| formula | space group | system | functional | remark | result | measured |
|---|---|---|---|---|---|---|
| HgTiCO | P3m1 | on the lattice of HgZrCO | GGA-PBEsol | - | mean NN distance 1.963 Å; mean distance between the titanium site and the 4 closest atoms 2.062 Å | - |
| LaFe3Si2 | P6/mmm | moments aligned ferromagnetically | GGA-PBE | - | net spin moment 0.58 μ_B/atom | - |
| ilmenite-type MnGeO3 | R-3 | - | LDA+U | - | largest single-site spin moment (m_max) 4.123 μB | ordered moment 4.6 μB (for Mn, 4.2 K, time-of-flight neutron powder diffraction) |
| tiemannite (HgSe) | - | +0.75% isotropic strain within the (001) plane | DFT-LDA | - | strain energy 0.308 meV atom⁻¹; average in-plane stress (tensile positive) 0.261 GPa | - |
| Sr2Pt5Mg5 | Amm2 | - | PET-OMAD-S (machine-learned potential) | - | arithmetic mean of the Voigt and Reuss shear moduli 33.74 GPa; polycrystalline Young's modulus (Hill) 88.35 GPa | - |
| WPtS2Se2 | P2/m | - | HSEsol | - | theoretical band gap 0.00 eV | - |
| ordered WS1.5Se0.5 | P3m1 | at 3 GPa | GGA-PBEsol | - | theoretical band gap 0.61 eV | - |
| CdI2 | - | free-standing 2D crystal | r²SCAN+D3(BJ) | - | electron affinity (EA) 3.72 eV | - |
| rock-salt HfN | - | - | GGA-PBEsol | - | volume 11.3 A^3/atom | volume 11.53 Å³/atom (diffraction) |
| YSbTe4 | P-6m2 | at 4.5 GPa | GGA-PBE | - | unit-cell parameter a 4.133 Å; c-axis lattice parameter 12.25 Å; theoretical density 6.605 g/cm3; mean NN distance 3.022 Å; shortest Te–X distance (X in the first shell) 2.989 Å; maximum first-shell bond length around tellurium 3.055 Å | - |
| Pb4HfZrSn2O12 | Amm2 | ε_biax = +1% in the (100) plane, all other strains zero | GGA-PBEsol | - | mean NN distance 2.132 Å; shortest O–X distance (X in the first shell) 1.981 Å; maximum first-shell bond length around oxygen 2.246 Å | - |
| CoPdNi | P3m1 | -2% biaxial strain in the (11-20) plane | EAM (force field) | - | strain energy 8.410 meV atom⁻¹; average in-plane stress (tensile positive) -5.411 GPa | - |
| CrNbTe2O10 | P4 | - | GGA-PBEsol | doubtful | unit-cell parameter a 6.743 Å | - |
| Sr2BiTaO6 | P4/mmm | - | GGA-PBE | - | formation enthalpy -2.28 eV per atom | - |
| gamma-Co2SiO4 | - | - | rSCAN | - | net spin moment 0.86 μ_B/atom | - |
| Sr2TaSnO6 | P4/mmm | - | GGA-PBE | doubtful: it includes the strain energy of another functional's geometry | formation enthalpy -2.58 eV per atom | - |
| Hf3ZrCN3 | I4mm | - | GGA-PBE | - | density of electronic states g(E) within roughly 0.2 eV on either side of the Fermi level 0.271 states/eV per atom | - |
| ZrSeTe | - | free-standing 2D crystal, strained -2% along both in-plane axes | PW91 | - | density of electronic states g(E) within roughly 0.2 eV on either side of the Fermi level 0.288 states/eV per atom | - |
| HfSTe | P-3m1 | same cell size and shape as MoSTe | rev-vdW-DF2 | - | density of electronic states g(E) within roughly 0.2 eV on either side of the Fermi level 0.862 states/eV per atom | - |
| CdGe2Br6 | P-3m1 | - | rSCAN | doubtful: it includes the strain energy of another functional's geometry | formation enthalpy -0.83 eV per atom | - |
| BeO | P42/mnm | +1% isotropic strain within the (001) plane | Tersoff (force field) | - | volume 8.1 A^3/atom | unstrained BeO (P42/mnm): volume 6.97 Å³/atom (diffraction) |
| MgO | F-43m | - | HSE06@PBE | - | theoretical smallest direct gap 5.212 eV | MgO (Fm-3m): band gap 7.8 eV (direct) |
| SrHfO3 | Pnma | +1.2% isotropic strain within the (001) plane | GGA-PBEsol | - | strain energy 3.297 meV atom⁻¹; average in-plane stress (tensile positive) 3.427 GPa | - |
| Li2TaNbP2Cl2 | P-6m2 | - | SevenNet-0 (machine-learned potential) | - | formation enthalpy -0.82 eV per atom | - |